DFT results

Bi3PO7 (space group P-1) (at the lattice parameters of Bi3SbO7) was studied in HSE06@PBE, where its computed lowest direct bandgap equals 4.121 eV.
In experiments on In0.75Ga0.25P (P63mc), the band gap is 1.6 eV (nanostructure, 10 K, photoluminescence assigned to band-to-band emission). Within PBE0@PBE, In3GaP4 (space group P-43m) (-1% uniaxial strain along [110]) is found to have a computed lowest direct bandgap of 1.905 eV.
In2GeSiO7 (space group Cm) (-2% biaxial strain in the (001) plane) was studied in HSE06@PBE, where its computed lowest direct bandgap equals 4.543 eV.
When PbTe (rocksalt, Fm-3m) is measured, the smallest direct gap is 0.32 eV (300 K). Within WC, PbTe (space group P63/mmc) is found to have a computed lowest direct bandgap of 1.004 eV.
Within HSE06@PBE, TaSbO5 (space group Pm) is found to have a computed lowest direct bandgap of 3.352 eV.
K2PO3F (space group Pnma) (-1.2% axial strain in the [100] direction) was studied in LDA, where its computed lowest direct bandgap equals 4.459 eV.
Within r²SCAN, Sn2TiS3Se3 (space group P3m1) ((0001)-plane biaxial strain: -0.8%) (remark: doubtful: the gap is so narrow that the bands may be crossed or inverted) is found to have a computed lowest direct bandgap of 0.355 eV.
When NaI (Fm-3m) is measured, the optical gap is 5.6 eV (lowest absorption peak). NaCl-type NaI was studied in GLLB-SC, where its computed lowest direct bandgap equals 6.709 eV.
When unstrained HfO2 (phase not stated) is measured, the smallest direct gap is 5.9 eV. rutile HfO2 ((001)-plane biaxial strain: +3%) was studied in GW (G₀W₀@PBE), where its computed lowest direct bandgap equals 5.285 eV.
Within r2SCAN+D3(BJ), ordered AlP0.75As0.25 (space group R3m) (applied [1-100]–[0001] shear of +4.5%) is found to have a computed lowest direct bandgap of 2.343 eV.
Within PBE, SrZrPd2Bi2 (space group R3m) (+1% uniaxial strain along [1-100], other dimensions held) (remark: doubtful: the gap is so narrow that the bands may be crossed or inverted) is found to have a computed lowest direct bandgap of 0.295 eV.
Within r²SCAN, Ge5SiN8 (space group Pm) is found to have a computed lowest direct bandgap of 2.567 eV.
Within RPBE, a 2D sheet of InTeI (uniaxial strain εxx = +3%, x ∥ shortest lattice vector) is found to have a computed lowest direct bandgap of 1.840 eV.
When unstrained GaSe (R3m) is measured, the band gap is 2.01 eV (295 K, photoluminescence peak). Within HSE06@PBE, γ-GaSe (space group R3m) ((0001)-plane biaxial strain: -1%) is found to have a computed lowest direct bandgap of 1.976 eV.
Within TPSS, Ba3ZrTi2O9 (space group P4mm) is found to have a computed lowest direct bandgap of 2.267 eV.
Within WC, GaIn2P2As (space group Imm2) ((001)-plane biaxial strain: +1.5%) is found to have a computed lowest direct bandgap of 0.273 eV.